Calculations on ilmenite zinc metastannate with r2SCAN yield a calculated largest gap near E_F of 2.164 eV and a calculated E_gap (HOMO-LUMO) of 2.164 eV. Experimentally, it has an optical gap of 3.7 eV (at an unstated temperature, by optical absorption).

Calculations on V8Cr [I4/mmm] with SevenNet-l3i5 (machine-learned potential) yield a bulk modulus K of 188 GPa.

With PET-OMAD-S (machine-learned potential), we obtain for V_{Ta}^{0} in TiTaAl4 [I-4m2] (24-atom cell, from the pure elements) an E_f of 1.24 eV.

With r2SCAN+SOC, we obtain for the (010) TaPt5 surface [Cmmm] (11.8 Å film) a DOS near E_F (about ±0.2 eV) of 0.649 states/eV per atom.

Calculations on the (10-10) ScGaAl2O6 surface [P-3m1] (5.4 Å film) with r2SCAN yield an E_vac − E_VBM of 6.65 eV.

Calculations on V_{K}^{0} in K2RuBr6 [C2/m] (36-atom cell) with r2SCAN yield a calculated largest gap near E_F of 0.287 eV and a calculated E_gap (HOMO-LUMO) of 0.000 eV.

Calculations on Mg3Pd5AuZn3 [Imm2] with r2SCAN (remark: doubtful: the cell and its end members may not have kept one structure) yield an excess enthalpy over a mechanical mixture of I4/mmm MgPd2Zn and I4/mmm MgAu2Zn of 4.188 meV/atom.

With HSE06, we obtain for a neutral Sb-on-Ga antisite (site 5 of 5) in InGa5P3Sb3 [P1] (24-atom cell, from the pure elements) (remark: doubtful: it includes the strain energy of another functional's geometry) an E_f of 2.33 eV.

Calculations on a neutral Ge-on-C antisite in SnGe7C2 [I-4m2] (50-atom cell, from the pure elements) with HSE06 (remark: doubtful: it includes the strain energy of another functional's geometry) yield an E_f of -3.09 eV.

With r2SCAN, we obtain for V_{Ac}^{0} in a sheet of AcFBrI (36-atom cell) a total magnetic moment per cell of 1 μB and a maximum local spin moment of 0.473 μB.

With PBEsol, we obtain for the (100) Pb3Sn2S4Se surface [I4mm] (4.2 Å film) a γ_surf of 0.24 J/m^2.

Calculations on the (100) Mg3SSe2 surface [Immm] (5.7 Å film) with LDA yield a calculated electronic band gap of 0.22 eV.

With PBEsol+DMFT, we obtain for a neutral vanadium self-interstitial in Ta2VO6 [P-31m] (27-atom cell) a maximum dynamically screened moment of a d shell in the paramagnetic state of 2.881 μB and a highest instantaneous on-site magnetic moment of the d electrons of 2.981 μB.

Calculations on the (100) HfGa2 surface [Cmmm] (3.9 Å film) with PBEsol yield a γ_surf of 1.77 J/m^2.

With r2SCAN+D3(BJ), we obtain for Sc_{Nb} in 2H-niobium diselenide (12.5% Sc) a lattice parameter a of 3.490 Å, an average distance from the impurity site to the 6 nearest atoms of 2.667 Å and a relative change in volume per atom of 1.657 %.

Calculations on Li2CdCoN2 [Cm] with PBEsol (remark: doubtful: a reported test of magnetic order or of stability may not show what is said of it) yield an arithmetic mean of the Voigt and Reuss shear moduli of 31.22 GPa and a modulus of elasticity (Hill average) of 82.37 GPa.

With HSE06, we obtain for V_{Mo}^{0} (next to 6 C) in CrMoCN [P-3m1] (32-atom cell) a DOS near E_F (about ±0.4 eV) of 0.207 states/eV per atom.

With r2SCAN+D3(BJ), we obtain for AgAuP2O4 [Pm] a lattice parameter a of 5.289 Å, a length of lattice vector b of 2.732 Å, a cell parameter along the c axis of 16.39 Å, a density of 6.044 g/cm^3, a ⟨d_NN⟩ of 1.699 Å and a ∠(a, c) of the conventional cell of 91.76 °.

Calculations on a neutral N vacancy (site 5 of 7) in ScGa3Al3N7 [Cm] (42-atom cell) with HSE06 yield a calculated largest gap near E_F of 1.563 eV, a calculated E_gap (HOMO-LUMO) of 1.125 eV, a total magnetic moment per cell of 1 μB and a maximum local spin moment of 0.099 μB.

Calculations on B_{C}^{0} in LaB2C [R-3m] (48-atom cell, from the pure elements) with r2SCAN yield an E_f of 0.89 eV.

Calculations on the (11-20) IrCo2NiGa4 surface [R-3m] (8.2 Å film) with PET-OMat-S (machine-learned potential) yield a γ_surf of 1.11 J/m^2.

Calculations on Y4ZnGa3 [Pmm2] with vdW-DF2 yield a DOS near E_F (about ±0.4 eV) of 1.002 states/eV per atom.

Calculations on Zr5NbC6 [C2/m] with PET-OMat-S (machine-learned potential) (remark: without LO-TO splitting) yield a top zone-centre optical mode of 656 1/cm.

With HSE06, we obtain for the (110) TiV3 surface [Cmcm] (9.9 Å film) a DOS near E_F (about ±0.2 eV) of 0.817 states/eV per atom.